DFT results

Mg₃MoP₄ (Pmn2₁), uniaxial strain ε = -0.5% along [100] / HSE06 hybrid DFT / theoretical lowest direct bandgap: 1.435 eV / elastic strain energy: 0.078 meV per atom / tension-positive uniaxial stress: -0.223 GPa
CsRbLiRhBr₆ (P3m1), biaxially strained by +1.5% in the (112̄0) plane / HSE06 hybrid DFT / theoretical lowest direct bandgap: 2.908 eV
Na₂CuAs (Cmcm) / AM05 / theoretical lowest direct bandgap: 0.649 eV
CdAs₂ (I4₁22) / AM05 / theoretical lowest direct bandgap: 0.975 eV
SnPbSi2O8 (Cmmm) / optB88-vdW / theoretical lowest direct bandgap: 0.731 eV
chalcopyrite MgSiN₂, pressurized to 5 GPa / HSE06 hybrid DFT / theoretical lowest direct bandgap: 5.032 eV [experiment: MgSiN2 (Pna21): smallest direct gap 6.35 eV (film, optical transmittance)]
K₂Mg₂Si₂O₇ (P3̄1m) / evGW@r2SCAN / theoretical lowest direct bandgap: 9.083 eV
ordered SrS₀.₈Se₀.₂ (C2/m) / PBE0-1/3 / theoretical lowest direct bandgap: 4.889 eV
Hf₂Ti₂SSe₇ (P3m1) / HSE06+D3(BJ) / theoretical lowest direct bandgap: 0.666 eV
In₃Al₂P₃As₂ (Imm2), fixed In₃Ga₂P₃As₂ cell / DFT (PBEsol) / theoretical lowest direct bandgap: 0.959 eV
SnS2 (P42/nmc) / DD-RSH-CAM / theoretical lowest direct bandgap: 2.449 eV [experiment: SnS2 (P-3m1): smallest direct gap 2.88 eV (optical measurement)]
SrPbSn₂O₆ (R3), uniaxial strain ε = -1.6% along [0001] / DD-r2SCANH+SOC / theoretical lowest direct bandgap: 4.487 eV
Ba₃AlO₄F (I4/mcm) / DD-r2SCANH / theoretical lowest direct bandgap: 6.862 eV
GaBi3SeTe5 (Pm) / MN12-SX / theoretical lowest direct bandgap: 1.016 eV
ordered Ba₀.₇₅Ca₀.₂₅Te (Cmmm), biaxially strained by -1% in the (001) plane / GLLB-SC / theoretical lowest direct bandgap: 3.078 eV
Sn₂Ge₂S₃Se (Cm), biaxially strained by +2% in the (001) plane / TASK / theoretical lowest direct bandgap: 0.375 eV